Measurements on YTaO4 (phase not stated) find a density of 7.5 g/cm³ (Nb-activated phosphor). At the PBEsol level, orthorhombic YTaO4 (space group Pmn2_1) shows a mass per unit volume of 4.257 g/cm3, an average nearest-neighbor distance ⟨d_NN⟩ of 1.938 Å, a unit cell dimension a of 3.985 Å and a lattice parameter b of 6.556 Å.
At the PBE level, trigonal HfSiC2 (space group P3m1) (ordered, space group P3m1, 12% unlike pairs) shows a mass per unit volume of 7.228 g/cm3, an average nearest-neighbor distance ⟨d_NN⟩ of 1.996 Å, a unit cell dimension a of 3.324 Å and a c-axis lattice parameter of 22.14 Å.
According to PBEsol, tetragonal Ni3Ru4 (space group I4/mmm) has a mass per unit volume of 11.30 g/cm3, an average nearest-neighbor distance ⟨d_NN⟩ of 2.546 Å, a unit cell dimension a of 2.618 Å, a c-axis lattice parameter of 24.90 Å and an average nearest-neighbor distance at the 12-coordinate Ru site of 2.599 Å.
In the lab, RuSi (Pm-3m) shows a density of 8.5 g/cm³ (β, B2) and a = 2.9 Å (α, CsCl type). At the PBE level, CsCl-type RuSi (space group Pm-3m) shows a mass per unit volume of 8.472 g/cm3, an average nearest-neighbor distance ⟨d_NN⟩ of 2.543 Å, a unit cell dimension a of 2.936 Å and a d_min(Ru–any atom) of 2.543 Å.
According to PBEsol, Pb3GeSi2N8 (space group Pm) has a mass per unit volume of 7.263 g/cm3, an average nearest-neighbor distance ⟨d_NN⟩ of 1.877 Å, a unit cell dimension a of 8.394 Å, a lattice parameter b of 3.218 Å, a c-axis lattice parameter of 8.407 Å and a β (conventional cell) of 119.7 deg.
When ZrSiTe (P4/nmm) is measured, the density is 6.309 g/cm³ (tetragonal, X-ray density from lattice parameters) and a = 3.69, c = 9.56 Å (PbFCl type, X-ray diffraction). According to PBEsol, tetragonal ZrSiTe (space group P4/nmm) has a mass per unit volume of 6.557 g/cm3, an average nearest-neighbor distance ⟨d_NN⟩ of 2.770 Å, a unit cell dimension a of 3.694 Å, a c-axis lattice parameter of 9.164 Å and an average nearest-neighbor distance at the 9-coordinate Te site of 3.289 Å.
At the r2SCAN level, tetragonal Cs2Sr2BrCl5 (space group I4/mmm) shows a mass per unit volume of 3.100 g/cm3, an average nearest-neighbor distance ⟨d_NN⟩ of 3.084 Å, a unit cell dimension a of 8.009 Å, a c-axis lattice parameter of 11.66 Å and an average nearest-neighbor distance at the 6-coordinate Sr site of 2.860 Å.
At the PBE+D3(BJ) level, trigonal V4S3Se2Te3 (space group P3m1) shows a mass per unit volume of 5.939 g/cm3, an average nearest-neighbor distance ⟨d_NN⟩ of 2.494 Å, a unit cell dimension a of 3.298 Å, a c-axis lattice parameter of 24.96 Å and an average nearest-neighbor distance at the 6-coordinate V site of 2.510 Å.
According to PBE, MgCuAl4O8 (space group F-43m) has a mass per unit volume of 3.945 g/cm3, an average nearest-neighbor distance ⟨d_NN⟩ of 1.937 Å, a unit cell dimension a of 8.169 Å and an average nearest-neighbor distance at the 4-coordinate Cu site of 1.976 Å.
At the PBEsol level, rhombohedral InGaO2 (space group R3m) shows a mass per unit volume of 5.632 g/cm3, an average nearest-neighbor distance ⟨d_NN⟩ of 1.969 Å, a unit cell dimension a of 3.173 Å, a c-axis lattice parameter of 21.96 Å and an average nearest-neighbor distance at the 3-coordinate In site of 2.305 Å.
At the PBE+D3(BJ) level, orthorhombic W3TiSe4Te4 (space group Pmm2) shows a mass per unit volume of 8.849 g/cm3, an average nearest-neighbor distance ⟨d_NN⟩ of 2.597 Å, a unit cell dimension a of 3.419 Å, a lattice parameter b of 13.12 Å, a c-axis lattice parameter of 5.963 Å and an average nearest-neighbor distance at the 6-coordinate Ti site of 2.622 Å.
When LaPd2Ge2 (I4/mmm) is measured, a = 4.338, c = 10.063 Å (CeAl2Ga2 type). According to PBEsol, LaPd2Ge2 (space group I4/mmm) has a mass per unit volume of 8.710 g/cm3, an average nearest-neighbor distance ⟨d_NN⟩ of 2.666 Å, a unit cell dimension a of 4.337 Å, a c-axis lattice parameter of 10.08 Å and an average nearest-neighbor distance at the 4-coordinate Pd site of 2.514 Å.
According to LDA, orthorhombic Ta2TiCN2 (space group Amm2) has a mass per unit volume of 11.26 g/cm3, an average nearest-neighbor distance ⟨d_NN⟩ of 2.053 Å, a unit cell dimension a of 2.889 Å, a lattice parameter b of 9.114 Å, a c-axis lattice parameter of 5.038 Å and an average nearest-neighbor distance at the 3-coordinate Ti site of 2.019 Å.
At the r2SCAN level, tetragonal Ba2ZrTiO6 (space group I4/mmm) shows a mass per unit volume of 6.150 g/cm3, an average nearest-neighbor distance ⟨d_NN⟩ of 2.183 Å, a unit cell dimension a of 5.795 Å, a c-axis lattice parameter of 8.195 Å and an average nearest-neighbor distance at the 8-coordinate Ba site of 2.898 Å.
According to PBE, cubic HgSe2 (space group Pa-3) has a mass per unit volume of 7.346 g/cm3, an average nearest-neighbor distance ⟨d_NN⟩ of 2.555 Å, a unit cell dimension a of 6.870 Å and an average Se-site bond length (first coordination sphere) of 2.374 Å.
According to PBE, tetragonal Cu2ScN2I (space group I-4m2) has a mass per unit volume of 6.152 g/cm3, an average nearest-neighbor distance ⟨d_NN⟩ of 2.190 Å, a unit cell dimension a of 4.044 Å, a c-axis lattice parameter of 10.79 Å and an average nearest-neighbor distance at the 4-coordinate Sc site of 2.139 Å.
According to r²SCAN+D3(BJ), rhombohedral Ba2P (space group R-3m) has a mass per unit volume of 3.401 g/cm3, an average nearest-neighbor distance ⟨d_NN⟩ of 3.169 Å, a unit cell dimension a of 4.623 Å, a c-axis lattice parameter of 24.19 Å and an average nearest-neighbor distance at the 6-coordinate P site of 3.169 Å.
According to PBE, trigonal In4V2O7 (space group P-3m1) has a mass per unit volume of 4.682 g/cm3, an average nearest-neighbor distance ⟨d_NN⟩ of 1.996 Å, a unit cell dimension a of 5.943 Å, a c-axis lattice parameter of 7.806 Å and an average In-site bond length (first coordination sphere) of 2.865 Å.
In the lab, MnAs (Pnma) shows a = 5.723, b = 3.672, c = 6.367 Å (diffraction, on the paper's own axes). In the lab, MnAs (phase not stated) shows a density of 6.18 g/cm³ (hexagonal). At the PBE level, MnP-type MnAs (space group Pnma) (remark: not the ground state) shows a mass per unit volume of 7.040 g/cm3, an average nearest-neighbor distance ⟨d_NN⟩ of 2.436 Å, a unit cell dimension a of 5.623 Å, a lattice parameter b of 3.539 Å, a c-axis lattice parameter of 6.158 Å and an average nearest-neighbor distance at the 6-coordinate Mn site of 2.517 Å.
According to PBEsol, Cu2CdZnO4 (space group P4/mmm) has a mass per unit volume of 7.389 g/cm3, an average nearest-neighbor distance ⟨d_NN⟩ of 2.179 Å, a unit cell dimension a of 4.357 Å, a c-axis lattice parameter of 4.366 Å and an average nearest-neighbor distance at the 6-coordinate Cu site of 2.180 Å.
According to r2SCAN, orthorhombic NaBiS2 (space group Fdd2) has a mass per unit volume of 5.113 g/cm3, an average nearest-neighbor distance ⟨d_NN⟩ of 2.696 Å, a unit cell dimension a of 8.107 Å, a lattice parameter b of 11.66 Å, a c-axis lattice parameter of 8.138 Å and a d_min(Bi–any atom) of 2.637 Å.
At the PBEsol level, trigonal Hf3AuZn2 (space group P-3m1) shows a mass per unit volume of 13.23 g/cm3, an average nearest-neighbor distance ⟨d_NN⟩ of 2.839 Å, a unit cell dimension a of 4.671 Å, a c-axis lattice parameter of 5.733 Å and an average nearest-neighbor distance at the 14-coordinate Hf site of 3.052 Å.
When K2PtI6 (Fm-3m) is measured, the density is 4.96 g/cm³ (298 K). At the r2SCAN level, vacancy-ordered double perovskite K2PtI6 (space group Fm-3m) shows a mass per unit volume of 4.798 g/cm3, an average nearest-neighbor distance ⟨d_NN⟩ of 2.978 Å, a unit cell dimension a of 11.27 Å and an average nearest-neighbor distance at the 12-coordinate K site of 3.987 Å.
In the lab, NaNbO3 (P4/mbm) shows a = 5.564, c = 3.943 Å (phase II, tetragonal, 873 K). In the lab, NaNbO3 (orthorhombic, Pbcm) shows a density of 4.55 g/cm³. At the LDA level, tetragonal NaNbO3 (space group P4/mbm) shows a mass per unit volume of 4.732 g/cm3, an average nearest-neighbor distance ⟨d_NN⟩ of 2.062 Å, a unit cell dimension a of 5.410 Å, a c-axis lattice parameter of 3.930 Å and a d_min(Nb–any atom) of 1.965 Å.